{"compound": "CuPt-ordered In0.5Al0.5P", "space_group": "#160", "system": "at 2 GPa", "method": "DFT (PBEsol)", "lattice constant a [angstrom]": 3.976, "length of lattice vector c [angstrom]": 19.50, "ρ_calc [g/cc]": 3.802, "mean nearest-neighbor separation [angstrom]": 2.388, "minimum first-shell coordination distance d_min of In [angstrom]": 2.481, "longest In bond length in the first coordination shell [angstrom]": 2.525}
{"compound": "Si2N2O", "space_group": "Cmc21", "system": "at 10 GPa", "method": "DFT (PBEsol)", "lattice constant a [angstrom]": 8.699, "length of lattice vector b [angstrom]": 5.290, "length of lattice vector c [angstrom]": 4.741, "ρ_calc [g/cc]": 3.050, "mean nearest-neighbor separation [angstrom]": 1.658, "minimum first-shell coordination distance d_min of O [angstrom]": 1.625, "lab value": "Si2N2O (Cmc21): a = 8.872, b = 5.492, c = 4.849 Å (diffraction, on the paper's own axes); Si2N2O (sinoite, Cmc21) at ambient pressure: density 2.84 g/cm³ (calculated from X-ray cell)"}
{"compound": "Cs2Ni2O3", "space_group": "#14", "method": "PBE+U", "lattice constant a [angstrom]": 5.999, "length of lattice vector b [angstrom]": 9.249, "length of lattice vector c [angstrom]": 7.963, "β angle of the conventional unit cell [deg]": 121.8}
{"compound": "ScAl2N3", "space_group": "P3m1", "system": "+2% biaxial strain in the (0001) plane", "method": "DFT (PBEsol)", "lattice constant a [angstrom]": 3.257, "length of lattice vector c [angstrom]": 7.874, "ρ_calc [g/cc]": 3.236, "mean nearest-neighbor separation [angstrom]": 1.933, "minimum first-shell coordination distance d_min of N [angstrom]": 1.894, "longest N bond length in the first coordination shell [angstrom]": 2.128}
{"compound": "Ge6SSe2Te3", "space_group": "#5", "system": "+0.5% biaxial strain in the (001) plane", "method": "DFT (PBE)", "lattice constant a [angstrom]": 7.124, "length of lattice vector b [angstrom]": 13.01, "length of lattice vector c [angstrom]": 7.084, "ρ_calc [g/cc]": 5.452, "mean nearest-neighbor separation [angstrom]": 2.667, "minimum first-shell coordination distance d_min of Ge [angstrom]": 2.469}
{"compound": "LaYC2I2", "space_group": "Cm", "system": "+1.2% biaxial strain in the (001) plane", "method": "PBE+D3(BJ)", "lattice constant a [angstrom]": 7.472, "length of lattice vector b [angstrom]": 4.017, "length of lattice vector c [angstrom]": 10.47, "ρ_calc [g/cc]": 5.356, "mean nearest-neighbor separation [angstrom]": 2.306, "minimum first-shell coordination distance d_min of La [angstrom]": 2.498}
{"compound": "Cd3SSeTe", "space_group": "#156", "system": "-2% biaxial strain in the (11-20) plane", "method": "DFT (PBEsol)", "lattice constant a [angstrom]": 4.295, "length of lattice vector c [angstrom]": 10.45, "ρ_calc [g/cc]": 5.616, "mean nearest-neighbor separation [angstrom]": 2.590, "minimum first-shell coordination distance d_min of Se [angstrom]": 2.601, "longest Se bond length in the first coordination shell [angstrom]": 2.637}
{"compound": "AlBNAs", "space_group": "P3m1", "method": "rVV10", "lattice constant a [angstrom]": 3.063, "length of lattice vector c [angstrom]": 13.80, "ρ_calc [g/cc]": 3.753, "mean nearest-neighbor separation [angstrom]": 1.957}
{"compound": "Ti4MoN5", "space_group": "#12", "method": "DFT (PBEsol)", "lattice constant a [angstrom]": 9.926, "length of lattice vector b [angstrom]": 2.967, "length of lattice vector c [angstrom]": 7.352, "ρ_calc [g/cc]": 6.319, "mean nearest-neighbor separation [angstrom]": 2.076, "β angle of the conventional unit cell [deg]": 119.8}
{"compound": "Li3Mn2GaO6", "space_group": "#12", "method": "PBE+U", "lattice constant a [angstrom]": 14.06, "length of lattice vector b [angstrom]": 2.867, "length of lattice vector c [angstrom]": 5.803, "β angle of the conventional unit cell [deg]": 101.8}
{"compound": "IrHf2NbO8", "space_group": "Cmm2", "system": "-2.4% uniaxial strain along [100]", "method": "DFT-LDA", "lattice constant a [angstrom]": 6.519, "length of lattice vector b [angstrom]": 6.695, "length of lattice vector c [angstrom]": 6.268, "ρ_calc [g/cc]": 9.349, "mean nearest-neighbor separation [angstrom]": 1.987, "minimum first-shell coordination distance d_min of Hf [angstrom]": 2.016}
{"compound": "Mg7FeGe4O16", "space_group": "#2", "method": "PBE+U", "lattice constant a [angstrom]": 4.984, "length of lattice vector b [angstrom]": 6.101, "length of lattice vector c [angstrom]": 10.46}